First-principles data

crystal; symmetry; system; theory; remark; result; experiment
C15 HfMo₂; -; -; r²SCAN; -; DOS within ~0.2 eV of E_F 0.485 states/eV per atom; -
cubic Laves phase HfW₂; -; uniaxially strained by +0.5% along [111]; PBEsol; -; "DOS within ~0.2 eV of E_F 0.434 states/eV per atom; Drude ħω_p (rms average over x, y and z) 4.731 eV; Drude plasma frequency for light polarized in the basal plane 4.735 eV; unscreened plasma frequency along c 4.721 eV; direction-averaged resistivity scaling figure of merit (ρ_0λ) 14.63 10⁻¹⁶ Ω m²; bulk resistivity × MFP, basal plane 14.61 10⁻¹⁶ Ω m²"; -
gold indium antimonide (AuInSb); P4/nmm, #129; -; rSCAN; doubtful; DOS within ~0.2 eV of E_F 0.336 states/eV per atom; -
Ca₃SiN; Pm3̄m, #221; keeping the Ca₃GeN lattice; vdW-DF-C09; -; DOS within ~0.2 eV of E_F 0.755 states/eV per atom; -
rhombohedral antimony; -; (0001) in-plane biaxial strain of -1%; r²SCAN; doubtful; DOS within ~0.2 eV of E_F 0.101 states/eV per atom; -
intermetallic BaAl₄; I4/mmm, #139; -; PBE; -; DOS within ~0.2 eV of E_F 0.267 states/eV per atom; -
intermetallic CuIr; P6̄m2, #187; -; PBEsol; -; "DOS within ~0.2 eV of E_F 1.167 states/eV per atom; Hill-averaged shear modulus G_H 98.06 GPa; Hill-averaged Young's modulus 262.1 GPa; C11 475.4 GPa; C12 220.4 GPa; C13 158.8 GPa"; -
Zr2MoC; P63/mmc; -; RPBE; -; DOS within ~0.2 eV of E_F 0.980 states/eV per atom; -
gallium; Cmce, #64; -; PBE; -; "DOS within ~0.2 eV of E_F 0.225 states/eV per atom; average electron speed at the Fermi level 7.475 10⁵ m/s"; -
intermetallic TiMo₃; P4/mmm, #123; -; PBEsol; -; "DOS within ~0.2 eV of E_F 0.684 states/eV per atom; average electron speed at the Fermi level 5.916 10⁵ m/s; Hill-averaged shear modulus G_H 94.15 GPa; Hill-averaged Young's modulus 248.6 GPa; C11 404.5 GPa; C12 156.4 GPa"; -
beta1-Cu3Al; Fm-3m; at 10 GPa; LDA (VWN); -; "DOS within ~0.2 eV of E_F 0.258 states/eV per atom; average electron speed at the Fermi level 11.92 10⁵ m/s"; -
palladium ditelluride; P3̄m1, #164; (0001) in-plane biaxial strain of +0.8%; PBEsol; -; "DOS within ~0.2 eV of E_F 0.467 states/eV per atom; average electron speed at the Fermi level 6.971 10⁵ m/s; Drude ħω_p (rms average over x, y and z) 5.781 eV; Drude plasma frequency for light polarized in the basal plane 6.009 eV; unscreened plasma frequency along c 5.295 eV; direction-averaged resistivity scaling figure of merit (ρ_0λ) 12.40 10⁻¹⁶ Ω m²"; "PdTe2 (P-3m1): plasma energy = 4.5 eV (roughly, in the basal plane, at a low temperature, from the optical conductivity's spectral weight, on a single crystal); unstrained PdTe2 (P-3m1): plasma energy = 4.5 eV (in the basal plane, 10 K, infrared reflectivity)"
lithium cadmium phosphide (LiCd₂P₂); I4/mmm, #139; -; PBE; -; DOS within ~0.2 eV of E_F 0.401 states/eV per atom; -
intermetallic LaIn; Pm3̄m, #221; keeping the YIn lattice; r²SCAN; -; "DOS within ~0.2 eV of E_F 0.535 states/eV per atom; average electron speed at the Fermi level 3.364 10⁵ m/s"; -
NbTi3N4; Cmmm; -; PBEsol; -; "DOS within ~0.2 eV of E_F 0.419 states/eV per atom; Hill-averaged shear modulus G_H 194.3 GPa; Hill-averaged Young's modulus 481.9 GPa; Hill-averaged Poisson ratio 0.240; longitudinal wave velocity of the polycrystalline aggregate 9.481 km/s; speed of sound (shear waves, polycrystal) 5.547 km/s"; -
hexagonal argentous oxide; -; keeping the Ag₂F lattice; r²SCAN; -; "DOS within ~0.2 eV of E_F 0.838 states/eV per atom; average electron speed at the Fermi level 2.393 10⁵ m/s; Drude ħω_p (rms average over x, y and z) 3.433 eV; Drude plasma frequency for light polarized in the basal plane 3.482 eV; unscreened plasma frequency along c 3.334 eV; direction-averaged resistivity scaling figure of merit (ρ_0λ) 12.38 10⁻¹⁶ Ω m²"; -